DFT results

CsHgInCl6 (space group P312), (11-20) surface, 13.5 Å film by DFT-PBEsol -> electron affinity 4.32 eV
fcc cobalt(110) surface, 3.7 Å film by MEAM (force field) -> surface energy 2.12 J/m2 [experimental value: Co (Fm-3m): mean surface energy 1.95 J/m² (solid-vapour, near melting point)]
FeSi2 (space group P4/mmm), (110) surface, 11.4 Å film by DFT-PBEsol -> work function 4.94 eV [experimental value: FeSi2 (Cmce): work function 4.7 eV (film, ultraviolet photoelectron spectroscopy)]
TiNb3C2N2 (space group R3m), point defect Se_C (next to 3 Nb and 3 Ti), 1 in 8 by OFR2 -> density of states within about 0.4 eV of the Fermi level 0.398 states/eV per atom
Cs2CaI3Cl (space group Immm) by LAK (remark: doubtful: it includes the strain energy of another functional's geometry) -> energy of mixing from Cs2CaI4 and Cs2CaCl4 in the I4/mmm structure -22.29 meV/atom
NbMo6 intermetallic (space group R-3m), (0001) facet, 19.1 Å film by DFT (r2SCAN) -> work function 4.02 eV
Ti3Co2Al (space group P4/mmm) by EAM (force field) -> lowest optical phonon at the zone centre (negative if imaginary) 94.94 cm⁻¹
AgBi2S3Cl (space group P21/m) by LAK -> calculated smallest direct gap 1.680 eV
MgLa2YO (space group P4/mmm), neutral Mg vacancy, 40-atom cell, from the pure elements by DFT-PBEsol -> formation energy 1.90 eV
barium silver oxide (Ba4Ag2O) (space group P21/m) by DFT (r2SCAN) -> shortest distance between two atoms 2.485 Å
D03 Mg3Tb by v2-sregTM (remark: doubtful) -> density of states within about 0.2 eV of the Fermi level 1.980 states/eV per atom, mean Fermi velocity 1.321 10⁵ m/s, spin polarisation near the Fermi level -79.07 %
WTi2SiC4(11-20) surface (space group P3m1), 4.8 Å film by SOGGA (remark: doubtful: it includes the strain energy of another functional's geometry) -> surface energy 2.09 J/m2